Q: What does PBEsol give for a neutral nickel-on-manganese antisite (site 2 of 2) in manganese nickel fluoride Mn3NiF8 [P2/m, no. 10] (24-atom host supercell, chemical potentials taken from the elemental phases) (remark: doubtful)?
A: The formation energy is 1.66 eV.

Task: estimate the PET-MAD-S 1.6 (machine-learned potential) result for Al8P4Sb3As [R3m, no. 160].
Answer: shear modulus (Hill average) 35.55 GPa, Young's modulus (Hill average) 90.06 GPa, elastic constant C11 115.4 GPa, elastic constant C12 39.60 GPa, elastic constant C13 34.35 GPa and elastic constant C33 132.4 GPa

Task: estimate the PBEsol result for a (10-10) slab of rhodium boride RhB [P63/mmc, no. 194] (d_slab = 8.7 Å).
Answer: surface energy 2.72 J/m2

Q: What does PBE+D3(BJ) give for the (010) surface of AgAu2 [Immm] (10.2 Å film)?
A: The work function is 4.71 eV.

Task: estimate the PBEsol result for a Ga5P4As(010) slab [Cm, no. 8] (d_slab = 7.8 Å).
Answer: mean distance to the nearest neighbour 2.341 Å, distance between the film's outermost nuclei 6.482 Å and shortest distance between two atoms 2.318 Å

Q: What does SevenNet-l3i5 (machine-learned potential) give for bcc Sr?
A: The volume is 51.6 Å³/atom.
In experiments on Sr (Fm-3m), the volume is 56.32 Å³/atom (diffraction).

Task: estimate the r²SCAN+D3(BJ) result for a cubic Ca2Si(111) slab (d_slab = 16.6 Å).
Answer: ionization energy 2.88 eV

Task: estimate the revPBE result for the (0001) surface of C40 TaSi2 [P6422] (10.9 Å film) (remark: doubtful: it includes the strain energy of another functional's geometry).
Answer: surface energy 2.21 J/m2